First-principles data

Sr5VSb4 (P1) / r²SCAN / computed smallest direct gap 0.18 eV
TbInZrS5 (Pnma) / r²SCAN (remark: 4f levels left out) / computed smallest direct gap 1.16 eV
ErRuO4 (P21/c) / HSE06 (remark: 4f levels left out) / computed smallest direct gap 1.89 eV
ZnMnSe2 (Pmn21) / HSE06 / computed smallest direct gap 2.71 eV
CsSbO3 (R-3) / HSE06 / computed smallest direct gap 4.57 eV
Y2AgCuO4 (C2/m) / r²SCAN / computed smallest direct gap 2.88 eV
Ti2VO5 (Cc) / HSE06 / computed smallest direct gap 1.33 eV / crystallographic density D_x 4.46 g/cm^3 / energy relative to the most stable decomposition products 39 meV atom⁻¹
SiSCl2 (Pna21) / SCAN / computed smallest direct gap 5.12 eV
BaLaNbO5 (P3) / r²SCAN / computed smallest direct gap 3.50 eV
MgMn2Se3 (P63/mcm) / HSE06 / computed smallest direct gap 3.00 eV
CoScO3 (Pnma) / HSE06 / computed smallest direct gap 3.42 eV
Li13Mn4(PO4)3P4 (I-42m) / HSE06 / computed smallest direct gap 2.25 eV / crystallographic density D_x 2.71 g/cm^3 / energy relative to the most stable decomposition products 32 meV atom⁻¹
Ti2IrO6 (P21/c) / SCAN / computed smallest direct gap 0.37 eV
VO(AsO4) (Pnma) / r²SCAN / computed smallest direct gap 2.27 eV
CeVO4 (C2/m) / HSE06 / computed smallest direct gap 0.99 eV [experimental value: CeVO4 (I41/amd): band gap 1.8 eV (powder, diffuse reflectance)]
InHf2TaO8 (I-42m) / HSE06 / computed smallest direct gap 4.61 eV / computed band gap including spin-orbit coupling 4.56 eV
SiO2 (P3121) / HSE06 / computed smallest direct gap 8.15 eV [experimental value: SiO2 (P42/mnm): optical gap 8.75 eV (single crystal, 290 K, optical absorption threshold)]
MgHgSeS (R3m) / HSE06 / computed smallest direct gap 1.24 eV
Mg4Ga6Te13 (I-43m) / r²SCANh / computed smallest direct gap 1.42 eV / computed band gap including spin-orbit coupling 1.41 eV / crystallographic density D_x 4.24 g/cm^3 / energy relative to the most stable decomposition products 152 meV atom⁻¹
SrInRhO4 (P21/c) / r²SCAN / computed smallest direct gap 1.63 eV
alpha-Si3N4 / r²SCAN / computed smallest direct gap 5.40 eV [experimental value: optical gap 5.6 eV (powder, diffuse reflectance edge)]
KTlBiF6 (Pc) / HSE06 / computed smallest direct gap 3.28 eV / computed band gap including spin-orbit coupling 3.25 eV
Zn5Te3Se2 (P21) / r²SCAN+rVV10 / computed smallest direct gap 1.82 eV
SbO(AsO4) (P212121) / HSE06 / computed smallest direct gap 3.99 eV
CaNiMoO4(O2) (P-1) / r²SCAN+U / computed smallest direct gap 1.55 eV
CaGd2O4 (Fd-3m) / HSE06 / computed smallest direct gap 5.49 eV
BeB2C2 (Pmmn) / HSE06 / computed smallest direct gap 1.68 eV
Sr2YbTaO6 (P21/c) / HSE06 / computed smallest direct gap 5.18 eV
TlMgGaF6 (Imma) / HSE06 / computed smallest direct gap 6.72 eV / computed band gap including spin-orbit coupling 6.38 eV
CaVSi2O6 (C2/c) / r²SCAN+U / computed smallest direct gap 2.52 eV
KCd2MnO4(OH)4 (P-1) / HSE06 / computed smallest direct gap 1.48 eV / computed band gap including spin-orbit coupling 1.48 eV
Rb6As2TeSe3S4 (Cm) / HSE06 / computed smallest direct gap 2.42 eV / crystallographic density D_x 3.36 g/cm^3 / energy relative to the most stable decomposition products 39 meV atom⁻¹